Gd2Au2GaBi [P-6m2]
functional: DFT (PBEsol)
volume: 22.8 Å^3/atom

InGa<sub>3</sub>Al<sub>2</sub>N<sub>6</sub> [P3m1], under biaxial strain of +2.25% in the (0001) plane
functional: PBE+D3
m<sub>h</sub>* (harmonic average over directions): 0.720 mₑ

NaOH [P4/nmm]
functional: DFT (PBE)
ρ<sub>calc</sub>: 1.494 g/cc
⟨d<sub>NN</sub>⟩: 1.429 Å
unit-cell edge length a: 4.365 Å
minimum nearest-neighbour distance for Na: 2.344 Å
measured: NaOH (Cmcm): density = 2.03 g/cm³

PbSiO<sub>4</sub> [F-43m]
functional: DFT (PBE)
ρ<sub>calc</sub>: 3.338 g/cc
⟨d<sub>NN</sub>⟩: 1.689 Å
unit-cell edge length a: 8.413 Å
mean bond length between the Pb site and its 4 nearest neighbours: 2.020 Å

CoNiCu2 [Imm2]
functional: SevenNet-0 (machine-learned potential)
bulk modulus K: 155 GPa

Cu3Sn [Pm-3m]
functional: DFT (PBEsol)
volume: 13.9 Å^3/atom
measured: Cu3Sn (Cmcm): volume = 14.29 Å³/atom (293 K, diffraction)

CsCdIBr2 [P4/mmm]
functional: DFT (PBEsol)
remark: doubtful: it includes the strain energy of another functional's geometry
formation energy per atom: -1.29 eV/atom

Sc<sub>2</sub>IrCoO<sub>6</sub> [P4mm]
functional: rev-vdW-DF2
ρ<sub>calc</sub>: 6.279 g/cc
⟨d<sub>NN</sub>⟩: 1.979 Å
unit-cell edge length a: 3.739 Å
cell length c: 8.269 Å
mean bond length between the Sc site and its 4 nearest neighbours: 2.185 Å

GeInSb3Te7 [P3m1]
functional: WC
DOS near E<sub>F</sub> (about ±0.4 eV): 0.208 states/eV per atom

ScInYGaN4 [P2/m]
functional: PET-OMat-S (machine-learned potential)
G<sub>H</sub>: 100.1 GPa
polycrystalline Young's modulus (Hill): 248.2 GPa

HfTaMoC<sub>3</sub> [P-3m1], P-3m1 ordering, 33% unlike pairs
functional: TPSS
remark: doubtful: it includes the strain energy of another functional's geometry
configurational energy (P3m1 ordering taken as zero): -7.964 meV atom⁻¹

TiSSe [P-3m1], -2% uniaxial strain parallel to [1-100]
functional: PBE+D3(BJ)
volume: 18.9 Å^3/atom